Simulation summary

Calculations on CuAu-ordered copper indium telluride with r²SCAN yield an elastic stiffness c33 of 68.53 GPa, an elastic stiffness c44 of 29.42 GPa, a Poisson's ratio (Voigt–Reuss–Hill average) of 0.309, a polycrystalline P-wave velocity of 3.629 km s⁻¹, a polycrystalline transverse sound velocity of 1.907 km s⁻¹ and an elastic Debye temperature θD of 203.6 K. Experiment gives CuInTe2 (I-42d) a longitudinal speed of sound of 3.516 km/s (polycrystal, 295 K, ultrasonic pulse-echo), a transverse speed of sound of 1.85 km/s (at room temperature, by ultrasonic pulse-echo, on a polycrystal) and a Debye temperature of 191 K (calorimetric, low-temperature heat capacity). Experiment gives CuInTe2 (I-42d) a Poisson's ratio of 0.313.
Calculations on CaSiF6 in R-3 with PBEsol yield an elastic stiffness c33 of 42.30 GPa, an elastic stiffness c44 of 25.81 GPa, a Poisson's ratio (Voigt–Reuss–Hill average) of -0.050, a polycrystalline P-wave velocity of 3.568 km s⁻¹, a polycrystalline transverse sound velocity of 2.582 km s⁻¹ and an elastic Debye temperature θD of 340.9 K.
Calculations on Ca₂CuO₄ in I4/mmm, tetragonal with PBEsol yield an elastic stiffness c33 of 281.7 GPa, an elastic stiffness c44 of 63.01 GPa, a Poisson's ratio (Voigt–Reuss–Hill average) of 0.282, a polycrystalline P-wave velocity of 7.224 km s⁻¹, a polycrystalline transverse sound velocity of 3.979 km s⁻¹ and an elastic Debye temperature θD of 585.0 K.
Calculations on SrHfSb in I4/mmm, tetragonal with SG4 yield an elastic stiffness c33 of 54.49 GPa, an elastic stiffness c44 of 31.47 GPa, a Poisson's ratio (Voigt–Reuss–Hill average) of 0.235, a polycrystalline P-wave velocity of 3.392 km s⁻¹, a polycrystalline transverse sound velocity of 1.997 km s⁻¹ and an elastic Debye temperature θD of 215.9 K.
With PBEsol, we obtain for Zn2InGa3O8 in R-3m an elastic stiffness c33 of 319.5 GPa, an elastic stiffness c44 of 66.48 GPa, a Poisson's ratio (Voigt–Reuss–Hill average) of 0.310, a polycrystalline P-wave velocity of 6.574 km s⁻¹, a polycrystalline transverse sound velocity of 3.448 km s⁻¹ and an elastic Debye temperature θD of 517.2 K.
Calculations on AuGa₅Te₈ in P4̄2m, tetragonal with PBEsol yield an elastic stiffness c33 of 48.73 GPa, an elastic stiffness c44 of 21.03 GPa, a Poisson's ratio (Voigt–Reuss–Hill average) of 0.279, a polycrystalline P-wave velocity of 3.086 km s⁻¹, a polycrystalline transverse sound velocity of 1.710 km s⁻¹ and an elastic Debye temperature θD of 182.7 K.
Calculations on BaLaIr₂Ge₂ in P4mm, tetragonal with PBEsol yield an elastic stiffness c33 of 44.33 GPa, an elastic stiffness c44 of 21.98 GPa, an isotropically averaged Drude plasma energy of 2.376 eV, an intraband plasma energy for polarisation parallel to the basal plane of 2.437 eV, a c-axis unscreened plasma energy of 2.247 eV and a direction-averaged ρλ of 34.80 10⁻¹⁶ Ω m².
With PBEsol, we obtain for Li7O2Cl3 in I4/mmm an elastic stiffness c33 of 83.38 GPa, an elastic stiffness c44 of 32.22 GPa, a Poisson's ratio (Voigt–Reuss–Hill average) of 0.227, a polycrystalline P-wave velocity of 6.583 km s⁻¹, a polycrystalline transverse sound velocity of 3.915 km s⁻¹ and an elastic Debye temperature θD of 558.7 K.
Calculations on Nb3WS8 in R-3m with BEEF-vdW yield an elastic stiffness c33 of 23.89 GPa, an elastic stiffness c44 of 2.85 GPa, a maximum zone-centre vibrational frequency of the computational cell of 393.7 1/cm and a Poisson's ratio (Voigt–Reuss–Hill average) of 0.249.
Calculations on MgTi₂Rh₃ in P4/mmm, tetragonal with PBEsol yield an elastic stiffness c33 of 234.4 GPa, an elastic stiffness c44 of 73.94 GPa, an isotropically averaged Drude plasma energy of 3.415 eV, an intraband plasma energy for polarisation parallel to the basal plane of 3.932 eV, a c-axis unscreened plasma energy of 2.014 eV and a direction-averaged ρλ of 15.05 10⁻¹⁶ Ω m².
Calculations on La₄Au₂O in I4/mmm, tetragonal with HSE06 yield an elastic stiffness c33 of 109.2 GPa, an elastic stiffness c44 of 18.21 GPa, a Poisson's ratio (Voigt–Reuss–Hill average) of 0.345, a polycrystalline P-wave velocity of 3.478 km s⁻¹, a polycrystalline transverse sound velocity of 1.692 km s⁻¹ and an elastic Debye temperature θD of 188.4 K.
With PBEsol, we obtain for AuCoSe₂ in P6₃/mmc, hexagonal an elastic stiffness c33 of 305.5 GPa, an elastic stiffness c44 of 15.80 GPa, a Poisson's ratio (Voigt–Reuss–Hill average) of 0.372, a polycrystalline P-wave velocity of 3.872 km s⁻¹, a polycrystalline transverse sound velocity of 1.748 km s⁻¹ and an elastic Debye temperature θD of 220.0 K.